Calculated properties

* KNa3S2 (P-4m2): PET-OMat-S (machine-learned potential) volume 26.5 Å³/atom
* Br$_2$CdO$_2$PbSr (Cm, no. 8): vdW-DF-C09 volume 22.3 Å³/atom
* Be$_4$HgSTe$_4$ (R3m, no. 160): HSEsol volume 22.4 Å³/atom
* AuGa (Pnma, no. 62): MACE-MPA-0 (machine-learned potential) volume 18.6 Å³/atom; vs measured: volume = 17.14 Å³/atom (diffraction)
* Ba$_3$Pb$_2$S$_8$Sr (C2, no. 5): rev-vdW-DF2 volume 30.6 Å³/atom
* LuScN2 (R3m): PET-MAD-S 1.6 (machine-learned potential) volume 12.2 Å³/atom
* Si$_7$Sn (R3m, no. 160): GFN1-xTB (tight binding) volume 23.0 Å³/atom
* lanthanum tantalate (LaTaO$_4$) (I4$_1$/amd, no. 141): PBEsol volume 16.3 Å³/atom; vs measured: LaTaO4 (Cmc21): volume = 13.61 Å³/atom (diffraction)
* AsIrTe (Pmn2$_1$, no. 31): SevenNet-0 (machine-learned potential) volume 21.2 Å³/atom
* FrCs4HBr4 (I4/m), -1.5% uniaxial strain along [100]: r²SCAN+rVV10 volume 44.7 Å³/atom
* AuBaGeSn$_2$ (I4mm, no. 107): r2SCAN volume 26.4 Å³/atom
* ScCu4In (F-43m), +0.8% uniaxial strain along [001]: OFR2 volume 14.2 Å³/atom